Simulation summary

[r2SCAN+rVV10] Li6MgGa2 (space group P-3m1): formation energy = -0.19 eV atom⁻¹
[r2SCAN+rVV10] Y4Sb3Se (space group Cmmm): G = 44 GPa, E = 109 GPa
[r2SCAN] orthorhombic La3Co4Si4 (space group Immm), (107) facet: surface energy per unit area = 1.24 J/m2
[r2SCAN] Ca2H3Br (space group P-3m1): G = 29 GPa, E = 72 GPa
[LDA] WMo3 (space group Fm-3m), interstitial O: binding energy of a single interstitial O atom = 0.61 eV, ΔV_rel(O_i) = 8.1 Å^3, change in total magnetic moment of the cell on adding one O atom = 0.00 Bohr magnetons
[PBEsol] orthorhombic Y2Ni2Cu (space group Immm), (001) facet, NM calculation: surface energy per unit area = 1.37 J/m2
[r2SCAN+rVV10] hexagonal Nd3AgSiS7 (space group P6_3), (10-10) facet (remark: 4f levels left out): ionization potential = 5.73 eV
[r2SCAN] CdSn3Nb2O9 (space group Cm): calculated direct gap E_g^dir = 2.65 eV
[r2SCAN] monoclinic Ga2Ge2O7 (space group P2_1/c): D_calc = 4.99 g/cm^3, energy relative to competing phases = 63 meV per atom, cohesion energy = 4.87 eV atom⁻¹
[r2SCAN] rhombohedral Lu3Fe7Co2 (space group R-3m), (11-26) facet: E_vac − E_F = 3.72 eV
[r2SCAN] triclinic MnFe4Ga (space group P-1): formation energy = -0.05 eV atom⁻¹
[r2SCAN] orthorhombic YMn2B6 (space group Immm): net magnetization = 0.00 μB/atom
[band alignment in G0W0 (on r2SCAN's bands)] tetragonal HeBa3In2O6 (space group I4/mmm), (001) facet: E_vac − E_VBM at the G0W0 level = 5.52 eV, G0W0 electron affinity of the most stable surface = 1.70 eV
[r2SCAN] orthorhombic Sr2Pd (space group Pnma), (010) facet: surface energy per unit area = 0.46 J/m2
[r2SCAN] hexagonal YNi3Sn2 (space group P-62m): net magnetization = 0.00 μB/atom
[evGW0] monoclinic B4C (space group Cm): calculated band gap E_g = 4.13 eV [experiment: B4C (icosahedral, R-3m): band gap = 2.0 eV]
[r2SCAN] triclinic Na7Sr8Mn8CoH48 (space group P1), (001) facet (remark: perhaps lowered by a distortion): surface energy per unit area = 0.39 J/m2
[HSE06+D3] wurtzite-stannite Cu2CdSiS4: atomic volume = 18.6 Å³/atom [experiment: volume = 19.24 Å³/atom (diffraction)]
[r2SCAN] cubic ordered Zr0.25Ti0.75N (space group Pm-3m): formation energy = -1.87 eV atom⁻¹
[r2SCAN] tetragonal Cu2BeGeS4 (space group I-4), (213) facet (remark: may be polar): surface energy per unit area = 0.65 J/m2
[r2SCAN+rVV10] tetragonal In2GeTe (space group P-4m2): net magnetization = 0.00 μB/atom
[r2SCAN+U ΔSCF, scaled to measurement] tetragonal Na5Gd4Si4O16F (space group I-4): predicted lowest Ce³⁺ 4f → 5d excitation energy = 3.81 eV
[HSE06] rhombohedral Ba6SnNb4O18 (space group R-3m): calculated band gap E_g = 4.88 eV
[r2SCAN] tetragonal Mn3Pt (space group P-4m2): γ (most stable face and termination) = 1.66 J/m2, work function of the most stable termination of the lowest-energy surface = 4.48 eV
[the study of a defect in HSE06 (with r2SCAN+rVV10's lattice and size correction)] tetragonal ordered InAs0.5P0.5 (space group P-4m2), point defect H_i: HSE06 formation energy of H_i⁺ at the VBM (H2 gas reference) = 0.83 eV
[r2SCAN] Hf4Re3Al (space group Pmmm): D_calc = 15.27 g/cm^3, energy relative to competing phases = 17 meV per atom, cohesion energy = 6.87 eV atom⁻¹, density of states at the Fermi level = 0.67 per eV per atom
[r2SCAN+rVV10] FeNbTe3 (space group P21/m): D_calc = 6.59 g/cm^3, energy relative to competing phases = 6 meV per atom, cohesion energy = 4.21 eV atom⁻¹
[r2SCAN+rVV10] monoclinic NiAsS3 (space group C2/m): formation energy = -0.21 eV atom⁻¹
[r2SCAN] orthorhombic LiMgN, point defect V_Mg[0]: change in total supercell magnetisation on introducing a vacancy = 1.75 Bohr magnetons
[evGW0 from r2SCAN] monoclinic YSc3O6 (space group P2_1/m): evGW0 direct band gap = 5.22 eV
[r2SCAN] rhombohedral Dy2Ho2Ir3 (space group R-3m): D_calc = 13.31 g/cm^3, energy relative to competing phases = -3 meV per atom, density of states at the Fermi level = 0.42 per eV per atom
[r2SCAN, against HSE06's band edges] Ge3N4 (space group P31c), Co on Ge's site: donor level below the CBM = 3.16 eV, acceptor level above the VBM = 1.56 eV, deepest defect transition level, from the nearer of the VBM and CBM = 1.56 eV